Simulation summary

Au3TaTe4 [P-43m], temperature: 300, mass of: Au, mass: 107.9 by Boltzmann equation in r2SCAN, with Au's mass set to 107.9 => Tr(κph)/3 at T = 300 K from the phonon Boltzmann equation at the r2SCAN level, with one atomic species assigned a different mass 1.94 W m⁻¹ K⁻¹, r2SCAN Boltzmann-transport lattice thermal conductivity κl along the best-conducting direction at 300 K after mass substitution on one element 1.94 W m⁻¹ K⁻¹, r2SCAN BTE phonon thermal conductivity κph in the direction of poorest heat conduction at 300 K, with one element assigned a different mass 1.94 W m⁻¹ K⁻¹, κL,max/κL,min at 300 K (r²SCAN, BTE, mass of one element modified) 1.00, isotopically pure average lattice thermal conductivity at 300 K (r2SCAN, BTE, one element's mass changed) 1.95 W m⁻¹ K⁻¹, mean relative phonon linewidth at 300 K (BTE, r2SCAN, one element's mass changed) 3.7 %
Pb2MoO5 [Cc, monoclinic] by r²SCAN => cell volume per atom 15.2 Å3/atom [observed: Pb2MoO5 (C2/m): volume 16.98 Å³/atom (diffraction)]
BaNi2 [P21/m, monoclinic] by r²SCAN => density 4.97 g/cm^3, decomposition energy ΔEd (compound minus competing phases) 65 meV/atom, cohesive energy 3.73 eV/atom, DOS at EF 0.90 per eV per atom
UBC [Cmcm, orthorhombic] by r²SCAN => maximum local moment m_max 1.00 μB, magnetization 0.00 T, absolute value of the spin polarization at EF 0.0 %
ScMnB2 [Pnma, orthorhombic] by r²SCAN => formation energy per atom -0.61 eV/atom
hexagonal MgB2 by r²SCAN => cell volume per atom 9.6 Å3/atom [observed: volume 9.68 Å³/atom (diffraction)]
SeO2 [P212121] by r2SCAN+rVV10 => cell volume per atom 14.3 Å3/atom [observed: SeO2 (P42/mbc): volume 14.75 Å³/atom (286 K, diffraction)]
Li4TiO4 [Cmcm] by HSE06 => computed direct band gap 6.53 eV